1. LiH3N3C3O3Cl (space group R3m): MACE-MPA-0 (machine-learned potential) formation energy -1.0 eV/atom
2. Sc2ZrIn (space group Pmm2): PET-OMat-S (machine-learned potential) formation energy -0.2 eV/atom
3. ZnHg3Se2Te2 (space group R3m, no. 160): PBEsol volume 30 Å³/atom
4. TlHGeF6 (space group P1, no. 1): PBEsol formation energy -2.2 eV/atom
5. LaKSe2 (space group P63/mmc, no. 194): BEEF-vdW lowest optical phonon at the zone centre (negative if imaginary) 41.63 cm⁻¹
6. GaMg (space group P-6m2, no. 187): PBEsol volume 19 Å³/atom; vs experimental value: GaMg (I41/a): volume = 19.16 Å³/atom (diffraction)
7. CdMgSi2P4 (space group I-4, no. 82), biaxial ε∥ = -2.4%, (001) plane: HISS calculated smallest direct gap 2.657 eV, energy relative to the unstrained cell 8.657 meV/atom, mean in-plane stress, positive in tension -2.856 GPa
8. NiTi2 (space group I4/mmm, no. 139), biaxial ε∥ = +1.2%, (001) plane: r²SCAN lowest optical phonon at the zone centre (negative if imaginary) 171.8 cm⁻¹
9. CaCdZn3Se5 (space group Imm2): optPBE-vdW formation energy -0.9 eV/atom
10. AuBSe2 (space group I-42d, no. 122): HSE06 calculated band gap 1.6 eV
11. AlIn2 (space group C2/m, no. 12): PET-OMAD-S (machine-learned potential) (remark: without LO-TO splitting) highest zone-center phonon frequency 194 cm-1
12. Ag2La2Sr2Se5S (space group C2/m, no. 12): r²SCAN volume 28 Å³/atom
13. Sn4S2SeTe (space group P4mm, no. 99): SevenNet-0 (machine-learned potential) (remark: without LO-TO splitting) highest zone-center phonon frequency 207 cm-1
14. VNi2Sn (space group Fm-3m), on the lattice of NbNi2Sn: PBEsol+SOC density of states within about 0.2 eV of the Fermi level 1.411 states/eV per atom, largest spin moment on one atom 0.997 μB, largest orbital moment on one atom, in size 0.006 μB
15. Cu2NiBa (space group R-3m, no. 166): mBEEF calculated band gap 0.0 eV
16. InScY2N4 (space group Cmmm, no. 65): r²SCAN formation energy -1.5 eV/atom